Task: estimate the HSE06@PBE result for the (100) surface of α-CsHF2 (space group I4/mcm) (12.2 Å film).
Answer: CBM depth below vacuum 0.90 eV

Q: What does DFT (PBE) give for a (11-20)-oriented SnSi<sub>3</sub> surface (space group P3m1) (H-terminated 8.0 Å slab)?
A: The CBM depth below vacuum is 3.16 eV.

Task: estimate the PBE+D4 result for a sheet of Bi2Sb2Se3S3 (space group Cm) (1 layer) (remark: doubtful).
Answer: CBM depth below vacuum 5.14 eV

Q: What does PBE+rVV10L give for an isolated sheet of MoW<sub>2</sub>S<sub>6</sub>?
A: The CBM depth below vacuum is 4.16 eV.

Q: What does PBE0@PBE give for a sheet of Ga2TeSe (space group R3m) (1 layer) (remark: doubtful)?
A: The CBM depth below vacuum is 3.17 eV.

Task: estimate the DFT (PBEsol) result for the (11-20) surface of CsICl2 (space group R-3m) (9.0 Å film).
Answer: CBM depth below vacuum 3.59 eV

Task: estimate the HSE03 result for the (11-20) surface of Hg2SeTe (space group R3m) (6.9 Å film).
Answer: CBM depth below vacuum 4.28 eV

Q: What does DFT (r2SCAN) give for an isolated sheet of BiSbSeTe<sub>2</sub> (remark: doubtful)?
A: The CBM depth below vacuum is 4.45 eV.

Q: What does revPBE+D3(BJ) give for the (100) surface of β-Ga2O3 (space group C2/m) (11.9 Å film)?
A: The CBM depth below vacuum is 4.67 eV.
Measurements on it find an electron affinity of 4 eV (single crystal, (100) face, photoemission spectroscopy).

Task: estimate the hybrid DFT (HSE06) result for the (100) surface of SrBiO2Br (space group Cmcm) (11.7 Å film).
Answer: CBM depth below vacuum 4.22 eV

Task: estimate the vdW-DF-C09 result for an isolated sheet of InS (space group P6<sub>3</sub>/mmc) (2L).
Answer: CBM depth below vacuum 4.64 eV

Q: What does revPBE give for a (100)-oriented Ag<sub>2</sub>BrI surface (space group C2/m) (6.4 Å thick film) (remark: doubtful: the cells may differ in a second way, such as a distortion that only some of them made, so their differences needn't come from the stated change)?
A: The CBM depth below vacuum is 4.54 eV.

Task: estimate the BLYP result for a (100)-oriented film of ZrO<sub>2</sub> (~9 Å thick, outermost Zr replaced by Hf).
Answer: CBM depth below vacuum 2.13 eV

Q: What does DFT (PBE) give for the (110) surface of rock-salt PbSe (space group Fm-3m) (4.4 Å film)?
A: The CBM depth below vacuum is 3.21 eV.
In experiments on PbSe (Fm-3m), the electron affinity is 4.2 eV.

Q: What does DFT (r2SCAN) give for an isolated sheet of CrCl<sub>3</sub>?
A: The CBM depth below vacuum is 4.88 eV.

Task: estimate the vdW-DF-cx result for a (010)-oriented CdSb surface (space group Pbca) (8.3 Å thick film).
Answer: CBM depth below vacuum 3.82 eV

Task: estimate the HSEsol result for a (010)-oriented HfO<sub>2</sub> surface (space group Pca2<sub>1</sub>) (10.0 Å thick film).
Answer: CBM depth below vacuum 3.18 eV
When HfO2 (phase not stated) is measured, the electron affinity is 2.5 eV.

Task: estimate the DFT (PBEsol) result for a (110)-oriented CsTlClI surface (space group P4mm) (13.7 Å thick film).
Answer: CBM depth below vacuum 2.01 eV

Q: What does revTPSS give for a (110)-oriented diamond cubic Si surface (space group Fd-3m) (H-terminated 15.4 Å slab)?
A: The CBM depth below vacuum is 3.89 eV.

Q: What does PBE+D3(BJ) give for the (0001) surface of beta-Si3N4 (space group P63/m) (7.3 Å film)?
A: The CBM depth below vacuum is 4.03 eV.
In the lab, Si3N4 (amorphous) shows an electron affinity of 2.1 eV.

Q: What does DFT (PBE) give for a (110)-oriented BiTaO<sub>4</sub> surface (space group I4<sub>1</sub>/amd) (7.9 Å thick film)?
A: The CBM depth below vacuum is 4.25 eV.

Task: estimate the PBE+D3(BJ) result for an isolated sheet of 1T-HfS<sub>2</sub> (4L).
Answer: CBM depth below vacuum 5.22 eV

Task: estimate the DFT (PBEsol) result for an isolated sheet of GeIBr.
Answer: CBM depth below vacuum 4.03 eV

Q: What does DFT (PBE) give for the (100) surface plane of argutite (GeO<sub>2</sub>) (8.9 Å thick film)?
A: The CBM depth below vacuum is 6.11 eV.

Task: estimate the PBE+D3 result for a sheet of Sb2S3 (space group R-3m) (3 layers).
Answer: CBM depth below vacuum 5.26 eV

Task: estimate the DFT-LDA result for a (11-20)-oriented InGa<sub>2</sub>Al<sub>2</sub>As<sub>5</sub> surface (space group R3m) (4.1 Å thick film).
Answer: CBM depth below vacuum 3.77 eV

Task: estimate the r2SCAN+D3(BJ) result for an isolated sheet of kawazulite (Bi<sub>2</sub>Te<sub>2</sub>Se) (1L nanosheet).
Answer: CBM depth below vacuum 4.47 eV

Q: What does r2SCAN+D3(BJ) give for a (010)-oriented Sc<sub>4</sub>AlGaN<sub>6</sub> surface (space group C2/m) (13.8 Å thick film)?
A: The CBM depth below vacuum is 2.45 eV.

Q: What does DFT (PBEsol) give for the (10-10) surface of cinnabar-type HgSe (space group P3121) (9.8 Å film)?
A: The CBM depth below vacuum is 4.63 eV.

Q: What does DFT (PBE) give for a (11-20)-oriented La<sub>2</sub>WO<sub>6</sub> surface (space group R-3) (6.4 Å thick film)?
A: The CBM depth below vacuum is 2.54 eV.

Q: What does RPBE give for a (0001)-oriented film of In<sub>2</sub>O<sub>3</sub> (~10 Å thick, outermost In replaced by Y)?
A: The CBM depth below vacuum is 1.73 eV.

Q: What does DFT (PBE) give for a (11-20)-oriented In<sub>3</sub>PAs<sub>2</sub> surface (space group P3m1) (4.3 Å thick film)?
A: The CBM depth below vacuum is 3.38 eV.